Calculated properties

Calculations on Co₂Zn₂SnSi (Amm2) with GGA-PBEsol yield a volume of 15.0 Å³/atom. Calculations on V₄SnC₂Se (P6̄m2) with SevenNet-l3i5 (machine-learned potential) yield a volume of 13.1 Å³/atom. With GAM, we obtain for Au₄In₄Te₇Se (Cm) a volume of 38.7 Å³/atom. Calculations on V2Co (I4/mcm) with HSEsol yield a volume of 11.9 Å³/atom. With GGA-PBEsol, we obtain for CuPd₆AuSn₄ (P3̄m1) a volume of 16.5 Å³/atom. Calculations on Hg3Zn3Se3STe2 (Cm) with PET-OMat-S (machine-learned potential) yield a volume of 28.4 Å³/atom. Calculations on Y₃Sn₄ (Cmcm) with GGA-PBEsol yield a volume of 26.3 Å³/atom. In experiments on Ag3In (Pm-3m), the volume is 17.79 Å³/atom (diffraction). Calculations on α′-Ag₃In (Pm3̄m) with GGA-PBEsol yield a volume of 17.7 Å³/atom. Calculations on ZnCd₅SnO₈ (Immm) with AM05 yield a volume of 13.3 Å³/atom. With r²SCAN, we obtain for MgHg₄Se₄Te (I4̄m2) a volume of 30.1 Å³/atom. Calculations on strontium nitride hydride (Sr₂NH) (R3̄m) with r²SCAN yield a volume of 19.8 Å³/atom. Calculations on TiV₂NiSi₂ (R3̄m) with GGA-PBEsol yield a volume of 15.2 Å³/atom. Calculations on Sc6Au5Ga (Cmmm) with GGA-PBEsol yield a volume of 18.9 Å³/atom. With r²SCAN, we obtain for Li₂SiTeSe₂ (Cmc2₁) a volume of 25.3 Å³/atom. Calculations on ScBiSe₃ (P2₁/m) with r²SCAN yield a volume of 28.3 Å³/atom. With r2SCAN+D3(BJ), we obtain for In₂GaTeSe₂ (Cm) a volume of 29.9 Å³/atom. Calculations on In2AlGaSSe3 (Pm) with rev-vdW-DF2 yield a volume of 26.4 Å³/atom. Calculations on ZrTiTe₂Se₂ (P2/m) with rev-vdW-DF2 yield a volume of 26.0 Å³/atom. Experiment gives SrZnO2 (Pnma) a volume of 13.90 Å³/atom (diffraction). Calculations on strontium zincate (SrZnO₂) (Cmcm) with SevenNet-0 (machine-learned potential) yield a volume of 14.3 Å³/atom. With r²SCAN, we obtain for Sr₂Pd₆Sn (C2/m) a volume of 20.1 Å³/atom. With PET-MAD-S 1.6 (machine-learned potential), we obtain for Au₃In₅Sb (Imm2) a volume of 24.1 Å³/atom. With r2SCAN+D3(BJ)-ATM, we obtain for SrRhAuGa₂ (P4/nmm) a volume of 19.9 Å³/atom. Experiment gives RbCuO2 (Cmcm) a volume of 19.50 Å³/atom (diffraction). With HSE06, we obtain for RbCuO₂ (Cmcm) a volume of 19.7 Å³/atom. Calculations on LaPdSb₂ (P4/nmm) with r²SCAN yield a volume of 26.0 Å³/atom.